DFT results

Crystal, Symmetry, Theory, Result, experiment
Nowotny–Juza LiCdP, -, rVV10, calculated bandgap 0.41 eV, band gap 1.3 eV (half-Heusler)
jeppeite (potassium hexatitanate), "C2/m, monoclinic", MS2, V/N 12.7 Å3/atom, volume 12.73 Å³/atom (diffraction)
trigonal lithium niobate, -, AM05, G_iso 60.9 GPa; polycrystalline Young's modulus E 153 GPa; ν_iso 0.259; elastic stiffness constant C11 188 GPa; elastic stiffness constant C12 54.6 GPa; elastic stiffness constant C13 62.2 GPa, "shear modulus 68 GPa, Young's modulus 170 GPa, Poisson's ratio 0.261 (trigonal, single crystal, 298 K, Hill average of single-crystal constants, adiabatic, ultrasonic pulse), C11 203 GPa (trigonal, 298 K), C12 53 GPa (single crystal), C13 75 GPa (single crystal, constant field)"
beta-gallium(III) selenide, -, r2SCAN0, V/N 24.9 Å3/atom, volume 24.56 Å³/atom (diffraction)